* KRuO3 in P21/c, +0.5% biaxial strain in the (001) plane: DFT (r2SCAN) highest spin moment of any atom 0.492 μ_B, strain energy Es 0.162 meV atom⁻¹, mean in-plane stress (negative in compression) 0.289 GPa
* Eu4Pd5P5 in Cmcm: PBE+U highest spin moment of any atom 6.700 μ_B
* Co2CrGaO6 in R3, -1.6% biaxial strain in the (0001) plane: WC highest spin moment of any atom 2.425 μ_B
* LaMn7O12 in Im-3: hybrid DFT (HSE06) highest spin moment of any atom 3.938 μ_B; vs experiment: LaMn7O12 (monoclinic quadruple perovskite I2/m, C2/m): ordered moment = 3.86 μB (for Mn, 1.5 K, neutron powder diffraction)
* U3O8 in Cmmm, +2.25% biaxial strain in the (010) plane: MS1 highest spin moment of any atom 0.988 μ_B, strain energy Es 13.31 meV atom⁻¹, mean in-plane stress (negative in compression) 6.890 GPa
* MnIn2SnO6 in R3, +3% biaxial strain in the (10-10) plane: DFT (r2SCAN) highest spin moment of any atom 4.537 μ_B, strain energy Es 15.75 meV atom⁻¹, mean in-plane stress (negative in compression) 6.821 GPa
* CdCuMg2O4 in Pmm2: hybrid DFT (HSE06) highest spin moment of any atom 0.691 μ_B
* Co2Pt2NiAl5 in Amm2, +1.2% uniaxial strain along [010]: DFT (r2SCAN) (remark: doubtful) highest spin moment of any atom 1.000 μ_B
* CuMn2Se4 in Fd-3m, spins parallel: hybrid DFT (HSE06) highest spin moment of any atom 3.911 μ_B
* K2BaMnV2O8 in P-3m1, -1% biaxial strain in the (11-20) plane: EV93 highest spin moment of any atom 4.408 μ_B
* perovskite potassium nickel trifluoride, +1.5% biaxial strain in the (001) plane, other dimensions held: DFT (PBEsol) highest spin moment of any atom 1.515 μ_B, strain energy Es 2.782 meV atom⁻¹, mean in-plane stress (negative in compression) 2.946 GPa; vs experiment: unstrained KNiF3 (cubic, Pm-3m): ordered moment = 2.2 μB (for Ni, 4.2 K)
* RbFeF6 in R-3m, spins up-up-down: LDA+U highest spin moment of any atom 2.496 μ_B, energy relative to the FM-initialized state -0.914 meV per Fe atom
* Cs2NaMnH6 in P-3m1, +3% biaxial strain in the (0001) plane, other dimensions held: DFT (PBEsol) highest spin moment of any atom 2.074 μ_B, strain energy Es 2.891 meV atom⁻¹, mean in-plane stress (negative in compression) 0.920 GPa
* NiAg2Mn2O6 in R3, at 4 GPa: DFT (PBEsol) highest spin moment of any atom 2.657 μ_B
* Ba2MnO3 in P-3m1: LDA+U highest spin moment of any atom 4.734 μ_B
* ScVTa2O8 in P2, -3% biaxial strain in the (001) plane: DFT (r2SCAN) highest spin moment of any atom 1.818 μ_B, strain energy Es 24.21 meV atom⁻¹, mean in-plane stress (negative in compression) -11.36 GPa